First-principles data

compound  symmetry  case  experiment  functional  remark  result
wurtzite beryllium oxide  -  -  electronic permittivity = 3 (optical dielectric constant)  HSE06 hybrid DFT  -  optical permittivity ε_opt 2.93
sellaite (magnesium fluoride)  -  r²SCAN-relaxed geometry  refractive index = 1.38 (at 500 nm), size of the birefringence = 0.012 (single crystal, at 589.3 nm)  r2SCAN with independent particles and r2SCAN's gap, at long wavelengths  -  refr. index 1.40; birefringence Δn 0.0137
orthorhombic ZnSiN2  Pna21  -  a = 5.246, b = 6.28, c = 5.022 Å (powder XRD, on the paper's own axes)  HSE06+D3  -  lattice parameter a 5.197 Å; b-axis lattice constant 6.215 Å; lattice parameter c 4.982 Å
orthorhombic silicon diselenide  No. 72  -  volume = 28.25 Å³/atom (diffraction)  MS2  -  atomic volume 32.1 A^3/atom
δ-cesium lead iodide  -  -  volume = 44.39 Å³/atom (293 K, diffraction)  r2SCAN+D4  -  atomic volume 45.6 A^3/atom
BaV2O6·H2O  No. 19  -  -  optB88-vdW  -  lattice parameter a 7.383 Å; b-axis lattice constant 9.013 Å; lattice parameter c 9.787 Å
sanmartinite (zinc tungstate)  -  -  -  r2SCAN+D3  the highest polar mode's  ω_TO(Γ) 864 cm⁻¹
monazite lanthanum phosphate  -  -  volume = 12.66 Å³/atom (diffraction)  revPBE+D3  -  atomic volume 12.9 A^3/atom